{"formula": "Ru2Pt", "sg": "C2/m", "case": "(110) surface, 7.8 Å film", "xc": "DFT (r2SCAN)", "computed E_g [eV]": 0.0}
{"formula": "YMnSi", "sg": "P4/nmm", "case": "(100) facet, 5.8 Å film", "xc": "DFT (PBEsol)", "work function [eV]": 3.4}
{"formula": "GeBiSbTe4", "sg": "C2/m", "xc": "hybrid DFT (HSE06)", "computed E_g [eV]": 0.7, "measured": "GeBiSbTe4 (trigonal, R-3m): band gap 0.2 eV"}
{"formula": "WMoO6", "sg": "P4mm", "case": "neutral Mo vacancy, 32-atom cell", "xc": "DFT-LDA", "remark": "doubtful: the moment doesn't fit the electron count, so bands are partly filled on this k-mesh", "net spin magnetic moment per cell [Bohr magnetons]": 0.815, "maximum site-projected spin moment [Bohr magnetons]": 0.147}
{"formula": "LiTiO2", "case": "(001) film, about 8 Å thick, with Ni for the outermost Ti", "xc": "HSEsol", "net magnetic moment μ [μ_B/atom]": 0.2}
{"formula": "InGaO3", "sg": "Cm", "xc": "DFT (PBEsol)", "average volume per atom [Å3/atom]": 12, "measured": "InGaO3 (P63/mmc): volume 11.42 Å³/atom (diffraction)"}
{"formula": "wolframite indium orthotantalate", "case": "neutral H interstitial defect, 24-atom cell", "xc": "DFT (PBE)", "computed largest spacing between adjacent energy levels near the Fermi level [eV]": 3.563, "computed energy gap between occupied and unoccupied states [eV]": 0.000}
{"formula": "zinc-blende SiGe", "sg": "F-43m", "xc": "Tersoff (force field)", "arithmetic mean of the Voigt and Reuss shear moduli [GPa]": 56.95, "E_Hill [GPa]": 140.1, "ΔH_mix from the Fd-3m end members Ge and Si [meV/atom]": 8.959, "ν_H": 0.230, "longitudinal wave velocity of the polycrystalline aggregate [km s⁻¹]": 6.424, "transverse elastic wave velocity in the polycrystal [km s⁻¹]": 3.806}
{"formula": "CoTc", "sg": "P4/mmm", "xc": "MACE-MPA-0 (machine-learned potential)", "ΔH_mix from the Fm-3m end members Tc and Co [meV/atom]": 15.18}
{"formula": "In4AlN2Sb3", "sg": "R3m", "case": "(11-20) facet, 4.1 Å film", "xc": "r2SCAN+D3(BJ)-ATM", "IP [eV]": 5.2}
{"formula": "hexagonal trilithium phosphide", "sg": "P63/mmc", "case": "(11-20) facet, 6.3 Å film", "xc": "DFT (PBE)", "surface energy per unit area [J/m^2]": 0.8}
{"formula": "TaNbAl6", "sg": "C2/m", "case": "neutral vacancy on the Al sublattice (next to 8 Al, 2 Nb and 2 Ta), 24-atom cell", "xc": "DFT (PBE)", "mean density of states in a window of roughly ±0.4 eV centred on E_F [states/eV per atom]": 0.359}
{"formula": "In2GaAl2P5", "sg": "R3m", "xc": "DFT (PBE)", "average volume per atom [Å3/atom]": 23}
{"formula": "Al4SiO8", "sg": "C2/m", "case": "(001) facet, 7.4 Å film", "xc": "DFT (PBEsol)", "computed minimum direct band gap [eV]": 2.416, "measured": "bulk Al4SiO8 (mullite, Pbam): band gap 7.7 eV (single crystal, electron energy loss)"}
{"formula": "Mg7ZnO8", "sg": "C2/m", "case": "neutral interstitial O, 32-atom cell, from the pure elements", "xc": "DFT (PBE)", "defect formation enthalpy ΔH_f [eV]": 2.5}
{"formula": "Ti2PBr", "sg": "P-6m2", "case": "Se substituting for Br, under +2% of biaxial strain in the (0001) plane (on the ordered crystal's own axes), 25% Se", "xc": "DFT (r2SCAN)", "mean density of states in a window of roughly ±0.4 eV centred on E_F [states/eV per atom]": 0.832}
{"formula": "vanadium metal", "sg": "Im-3m", "case": "neutral single vacancy, 32-atom cell, from the pure elements", "xc": "DFT (r2SCAN)", "defect formation enthalpy ΔH_f [eV]": 2.5, "measured": "V (bcc, Im-3m): vacancy formation energy 2.1 eV"}
{"formula": "Lu3Pt2NiBi3", "sg": "Imm2", "case": "(010) facet, 20.6 Å film", "xc": "DFT (PBEsol)", "surface energy per unit area [J/m^2]": 1.2}
{"formula": "zeta′-Au5Sn", "case": "neutral Au on the Sn site, 24-atom cell", "xc": "DFT (PBE)", "average nearest-neighbor outward relaxation at the defect site [Å]": -0.031, "maximum host-atom displacement Δr_max [Å]": 0.045}
{"formula": "YSc2InN4", "sg": "I-4m2", "case": "Zr-on-Sc substitution (site 2 of 2), 1 in 8", "xc": "DFT (PBE)", "substitution energy E_sub [eV]": 0.3}
{"formula": "Li2AgAl", "sg": "F-43m", "case": "(110) facet, 6.6 Å film", "xc": "DFT (PBE)", "work function [eV]": 3.7}
{"formula": "TiSiC2", "sg": "P63mc", "xc": "DFT (PBEsol)", "cell parameter a [Å]": 3.169, "lattice constant c [Å]": 10.64}
{"formula": "Hf3ZrN4", "sg": "Imm2", "case": "(100) surface, 7.9 Å film", "xc": "r2SCAN+rVV10", "remark": "doubtful: it includes the strain energy of another functional's geometry", "surface energy per unit area [J/m^2]": 2.9}
{"formula": "Li2Mo6P3Cl3", "sg": "Pm", "xc": "PET-MAD-S 1.6+D3(BJ) (machine-learned potential)", "lowest zone-center optical phonon frequency (negative if imaginary) [1/cm]": 64.12}
{"formula": "molybdenum mononitride", "sg": "P63/mmc", "case": "(11-20) facet, 5.7 Å film", "xc": "DFT (PBEsol)", "mean nearest-neighbour distance [Å]": 2.067, "film thickness (nucleus to nucleus) [Å]": 4.084, "shortest nearest-neighbor distance [Å]": 2.052}
{"formula": "MgCdSe2", "sg": "Pmn21", "case": "(110) facet, 7.6 Å film", "xc": "PBEsol+D3(BJ)", "IP [eV]": 5.5}
{"formula": "W2MoSi6", "sg": "C2/m", "case": "neutral vacancy on the W sublattice, 27-atom cell, from the pure elements", "xc": "DFT-LDA", "remark": "doubtful: it includes the strain energy of another functional's geometry", "defect formation enthalpy ΔH_f [eV]": 3.5}
{"formula": "CoAl6", "sg": "Immm", "xc": "PET-OMat-S (machine-learned potential)", "lowest zone-center optical phonon frequency (negative if imaginary) [1/cm]": 83.52}
{"formula": "MoGeSi", "sg": "Pmn21", "case": "(100) surface, 5.1 Å film", "xc": "PET-OMat-S (machine-learned potential)", "surface energy per unit area [J/m^2]": 1.9}
{"formula": "YIn2GaN4", "sg": "Cm", "xc": "HSE06@PBE", "computed E_g [eV]": 1.4}
{"formula": "CuNbO3", "sg": "R-3c", "xc": "AM05", "remark": "doubtful: it includes the strain energy of another functional's geometry", "formation enthalpy [eV atom⁻¹]": -1.9}
{"formula": "InAlSeTe", "sg": "P3m1", "xc": "PBE0@PBE", "computed minimum direct band gap [eV]": 1.724}